At the HSE06 level, open-framework Si (Si24) [Cmcm] shows a calculated min. direct gap of 1.180 eV. Experiment gives Si (Cmcm) a smallest direct gap of 1.51 eV (single crystal, optical absorption).

According to PBEsol, Ba₄Sb₂O [I4/mmm] (lattice fixed to that of Sr₄Sb₂O) (remark: doubtful: the gap is so narrow that the bands may be crossed or inverted) has a calculated min. direct gap of 0.042 eV.

At the HSE06@PBE level, MoWSe₃Te [P3m1] (-1.5% [11̄00] uniaxial strain) shows a calculated min. direct gap of 1.677 eV.

According to HSE06, SrO [P4/nmm] has a calculated min. direct gap of 4.701 eV. As measured, SrO (phase not stated) has a smallest direct gap of 5.79 eV (2 K, at X).

According to PBE0@PBE, an ultrathin sheet of ordered In₀.₅Ga₀.₅S (-1.5% in-plane uniaxial strain perpendicular to the shortest lattice vector) has a calculated min. direct gap of 3.843 eV.

According to rev-vdW-DF2, h-BN (-1% [112̄0] uniaxial strain) has a calculated min. direct gap of 3.560 eV. When BN (hexagonal (layered), P63/mmc) is measured, the smallest direct gap is 6.42 eV (film, 300 K, photocurrent excitation spectroscopy).

According to SCAN, ordered Ge₀.₅Si₂.₅N₄ [Pm] (biaxially strained by +1.5% in the (001) plane) has a calculated min. direct gap of 4.633 eV.

According to HSE06@PBE, Na2Cd3Te4 [P-43m] (at 0.5 GPa) has a calculated min. direct gap of 1.709 eV.

At the HSE06@PBE level, ordered Cd₀.₈₇₅Hg₀.₁₂₅Se [Cm] shows a calculated min. direct gap of 1.224 eV.

At the HSEsol level, Al₅BN₆ [P3m1] shows a calculated min. direct gap of 5.465 eV.

According to HSE06, InGaLa₂O₆ [R3̄] has a calculated min. direct gap of 5.393 eV.

According to HSE06@PBE, GaNO₄ [P3₂21] (lattice fixed to that of AlNO₄) has a calculated min. direct gap of 5.963 eV.